Computed values

monoclinic Tl2TeI6 (space group P21/c, No. 14) by DFT-r2SCAN -> crystal cohesive energy 1.99 eV atom⁻¹
bismuthinite (Bi2S3) (space group Pnma, No. 62), at the r2SCAN+rVV10 geometry by r²SCANh -> calculated band-gap energy 2.07 eV [lab value: band gap = 1.3 eV (298 K)]
KBaB5O9 (space group P21/c) by r²SCAN+rVV10 -> calculated band-gap energy 5.60 eV
orthorhombic NbAgO3 (space group Pbcm, No. 57) by rVV10 -> calculated band-gap energy 1.68 eV [lab value: band gap = 2.8 eV (polycrystal, UV-vis absorption)]
hexagonal Mn2Ti (space group P63/mmc, No. 194) by r²SCAN+rVV10 -> volume per atom 13.9 Å³ per atom [lab value: volume = 13.27 Å³/atom (diffraction)]
tetragonal Pd2EuSi2 (space group I4/mmm, No. 139) by PBE+D3 (remark: the same as without the splitting, since it is a metal in PBE+D3) -> highest zone-centre mode frequency (LO/TO splitting included) 388 1/cm
alpha-NiS by r²SCAN+rVV10 -> crystal cohesive energy 4.50 eV atom⁻¹ [lab value: NiS (millerite, R3m): cohesive energy = 4.12 eV per atom]
B2 AuCs by DFT-r2SCAN -> volume per atom 39.0 Å³ per atom [lab value: volume = 38.71 Å³/atom (diffraction)]
orthorhombic Re3B (space group Cmcm, No. 63) by DFT (LDA) (remark: from a calculation that gave no moduli) -> C11 644 GPa, C12 295 GPa, C13 289 GPa, C33 610 GPa, C44 -52.7 GPa, C66 252 GPa
tongbaite (Cr3C2) by optB86b-vdW -> spin contribution to the Cr magnetic moment 0.00 μ_B, spin contribution to the C magnetic moment 0.00 μ_B
C54 TiSi2 by AM05 -> G_iso 123 GPa, Young's modulus (isotropic average) 293 GPa, Poisson's ratio (polycrystalline average) 0.191, C11 350 GPa, C12 32.8 GPa, C13 87.9 GPa [lab value: shear modulus = 115 GPa, Young's modulus = 278.1 GPa (single crystal, Hill average of Nakamura's measured elastic constants), Poisson's ratio = 0.188 (single crystal, Hill average of Nakamura's measured elastic constants)]
double perovskite NbInSr2O6 (space group P21/c, No. 14) by DFT-HSE06 -> static dielectric constant ε_0 26.1 [lab value: NbInSr2O6 (phase not stated): static permittivity = 26 (ceramic, microwave frequency)]